## AlGaNAs in P3m1, trigonal, germanium replacing aluminum (4-fold site), Ge doping level: 25%
PBEsol results
a-axis lattice constant: 3.545 Å
cell length c: 12.09 Å
d_avg (doped site to nearest atom): 1.942 Å
atomic volume change ΔΩ/Ω0: 1.057 %

## CdSbSe3 in C2/m, monoclinic, sheet, 2L
PBE+D3(BJ) results
remark: doubtful: the cells may differ in a second way, such as a distortion that only some of them made, so their differences needn't come from the stated change
average nearest-neighbor distance ⟨dNN⟩: 2.582 Å
thickness t measured between outermost atomic centres: 10.52 Å
average layer-to-layer distance: 6.643 Å

## In2Te5 in I4/m
SCAN results
mean atomic volume: 35.5 Å³ per atom
experimental value: In2Te5 (C2/c): volume 35.19 Å³/atom (diffraction)

## Ag5Pb2O6 in P-31m, neutral Ag vacancy (6-fold site), 26-atom cell
PBE results
DOS near EF (about ±0.4 eV): 0.095 states/eV per atom

## α-stannous oxide in P4/nmm, tetragonal, sheet, 5L
PBE+D3 results
VBM depth below vacuum: 4.18 eV
experimental value: SnO (P4/nmm): ionisation energy 4.65 eV (film, p-type, measured in air, photoelectron spectroscopy in air)

## CsCd4As3 in P4/mmm, Ba substituting for Cs, 1 in 4
PBE results
calculated highest occupied to lowest unoccupied eigenvalue gap: 0.000 eV

## spinel CdAl2O4 in Fd-3m
PBE results
a-axis lattice constant: 8.476 Å

## β-trisilicon tetranitride, (0001) facet, slab thickness = 5.8 Å
LDA results
electron affinity χ: 4.13 eV
experimental value: Si3N4 (amorphous): electron affinity 2.1 eV